Al₂S₂Si [P3̄m1] / HSE06 hybrid DFT / calculated least direct gap: 2.00 eV
MoO₃-II / r²SCAN+U / calculated least direct gap: 3.30 eV [measured: MoO3 (orthorhombic alpha-MoO3, Pnma): smallest direct gap 3.2 eV (nanostructure, diffuse reflectance spectroscopy)]
Al₂AsCs₂RbSe₃ [Pnma] / HSE06 hybrid DFT / calculated least direct gap: 2.27 eV / calculated band gap with spin-orbit coupling: 2.27 eV
SrLaMgAsO6 [P21/m], no spin / r2SCAN meta-GGA / calculated least direct gap: 3.95 eV
Sn2Te5 [C2/m] / HSE06 hybrid DFT / calculated least direct gap: 0.81 eV
AsGaHgSe₃Zn₂ [Pmm2] / r²SCAN+rVV10 / calculated least direct gap: 0.76 eV
alpha-GeTe [R3m] / HSE06 hybrid DFT / calculated least direct gap: 1.08 eV / calculated band gap with spin-orbit coupling: 0.66 eV [measured: optical gap 0.8 eV (crystalline, approximate absorption edge, probably Burstein-shifted above the true gap)]
B₃O₇Rb₃ [P1̄] / HSE06 hybrid DFT / calculated least direct gap: 4.57 eV / density: 3.02 g/cm³
CdS₄Tb₂ [Pnma] / HSE06 hybrid DFT (remark: 4f levels left out) / calculated least direct gap: 3.26 eV / calculated band gap with spin-orbit coupling: 3.21 eV
Ca₂Ge₃Th₂ [P2₁3], no spin / r2SCAN meta-GGA / calculated least direct gap: 0.29 eV
Ag₃AsO₄ [P4̄3n] / HSE06 hybrid DFT / calculated least direct gap: 1.39 eV / calculated band gap with spin-orbit coupling: 1.23 eV [measured: band gap 1.55 eV (powder, diffuse reflectance)]
Ca4HfO6 [R-3c] / HSE06 hybrid DFT / calculated least direct gap: 5.47 eV